Calculated properties

Formula  Symmetry  System  Theory  Theoretical bandgap [eV]  measured
titania (TiO2)  #154  (11-20) biaxial strain, ε = -1.2%  r2SCAN  4.0  unstrained TiO2 (anatase, I41/amd): band gap 3.3 eV (298 K, stated as direct)
Mg2SnGeO4  Cm  -3% uniaxial strain along [100]  rev-vdW-DF2  1.7  -
TiZr2O6  #71  -  TPSS  2.0  -
Si3C2Sn  P3m1  at 4 GPa  LAK  0.0  -
cubic perovskite BTO  -  -  GW (G0W0@PBE)  3.1  band gap 3.41 eV (thermal gap from high-temperature equilibrium conductivity (above 600 C), conductivity minimum vs PO2)
SLAO (SrLaAlO4)  #107  -  HSE06@PBE  5.0  -
wurtzite gallium(III) arsenide  -  -  r2SCAN  0.9  GaAs (phase not stated): band gap 1.42 eV (crystalline material)
HfTi3O8  Pmmm  -  r2SCAN  2.2  -
Y4Sb2Te3  #215  -  HSE06  0.5  -
Zr3Hf5Si8  Pmm2  at 2 GPa  r2SCAN  0.0  -
tantala (Ta2O5)  #59  uniaxial ε_[010] = +1.5%, ε⊥ = 0  HSE06@PBE  4.1  unstrained Ta2O5 (phase not stated): band gap 4.0 eV
W3MoSe3Te5  Pm  +0.8% uniaxial strain along [010]  LDA  0.0  -
anatase-type zirconium dioxide  #141  +1% strain applied along the [001] axis  PBEsol  3.9  unstrained ZrO2 (P21/c): band gap 5.5 eV
Al4As3Bi  #156  -  r2SCAN+D3(BJ)  0.3  -
CdHgSTe  R3m  at 1.5 GPa  HSE03  0.0  -
YSc2Ga3N6  #8  -  B3LYP  3.0  -
3R-cuprous aluminate  -  -  optB88-vdW  1.7  -
AlBAs2  -  2D sheet  HSE06@PBE  2.2  -
In2Ga2As3Sb  #160  uniaxial ε_[0001] = +1.5%, ε⊥ = 0  PBEsol  0.0  -
ZrNiGe2Si2  #5  -  LDA  0.0  -
hexagonal lanthanum(III) bromide  #176  (0001) biaxial strain, ε = +1.2%  HSE06  4.5  unstrained LaBr3 (P63/m): band gap 5.9 eV
CoNiGe2  #31  [001]–[010] shear strain: +6.75%  rSCAN  0.0  -
HfWO5  #107  P = 6 GPa  GLLB-SC  3.6  -
Ge4S2SeTe  Pm  +2% biaxial strain in the (001) plane, other dimensions held  PBE0@PBE  1.9  -
Cu2ScAlO4  #164  lattice parameters set to Cu2GaAlO4 values  GW (G0W0@PBE)  3.1  -
Zr2TiGeO8  #8  (100) biaxial strain, ε = +2%  PBEsol  3.1  -
calcium hydride (CaH2)  #225  -  r2SCAN+rVV10  0.5  -
Zn2In2O5  #194  (0001) biaxial strain, ε = +3%  PBEsol  0.7  Zn2In2O5 (phase not stated): band gap 2.9 eV (3.6e+20 carriers per cm³)
cubic diamond (carbon)  -  -  HSE06  5.3  band gap 5.6 eV (diamond, 300 K)
alpha-lithium aluminum oxide  #166  -  HSE06@PBE  8.7  -
In3P2As  #186  -  PBE0@PBE  1.8  -
Ta2VN3  #174  -  vdW-DF2  0.0  -